DFT results

MgB$_{2}$Br$_{8}$ in P-3m1 by PBE+D3(BJ) -> theoretical minimum vertical band gap 2.146 eV
low quartz (SiO$_{2}$), +3% (11-20) biaxial strain by LDA -> theoretical minimum vertical band gap 6.141 eV [observed: unstrained SiO2 (P42/mnm): optical gap = 8.75 eV (single crystal, 290 K, optical absorption threshold)]